First-principles data

With r²SCAN, we obtain for Pr3ZrSb5 (space group P63/mcm) a volume of 28.2 Å³/atom.
With vdW-DF-cx, we obtain for Hg3SeS2 (space group Cc) a volume of 26.9 Å³/atom.
Calculations on Zn2V4O9 (space group C2/m) with r²SCAN+U yield a volume of 10.3 Å³/atom.
Calculations on LaZnPO (space group R-3m) with HSE06 yield a volume of 18.5 Å³/atom.
Calculations on Cs2Te2 (space group Pbam) with HSEsol yield a volume of 43.1 Å³/atom.
With r²SCAN, we obtain for PaVO5 (space group Pbcm) a volume of 13.4 Å³/atom.
Calculations on Nb4As3 (space group Cmcm) with r²SCAN+rVV10 yield a volume of 17.4 Å³/atom. Measurements on it find a volume of 17.33 Å³/atom (diffraction).
Calculations on Mo2CrIr5 (space group Amm2) with r²SCAN yield a volume of 14.2 Å³/atom.
With r²SCAN+U, we obtain for La4Cu3MoO12 (space group P21/m) a volume of 14.9 Å³/atom. Experiment gives La4Cu3MoO12 (Pm) a volume of 14.90 Å³/atom (153 K, diffraction).
With r²SCAN, we obtain for Ba5SnI5 (space group C2/m) a volume of 48.5 Å³/atom.
With r²SCAN, we obtain for Mg2HgCdS4 (space group I-42m) a volume of 24.1 Å³/atom.
With r²SCAN, we obtain for BaLaCu10 (space group Pmmm) a volume of 16.1 Å³/atom.
With r²SCAN, we obtain for CdWN2 (space group P63/mmc) a volume of 11.3 Å³/atom.
Calculations on CdSnSbP (space group Cc) with r²SCAN yield a volume of 29.8 Å³/atom.
With r²SCAN, we obtain for Sc2SiS (space group Cmcm) a volume of 17.9 Å³/atom.
Calculations on Lu2MoO6 (space group P321) with r²SCANh yield a volume of 12.7 Å³/atom.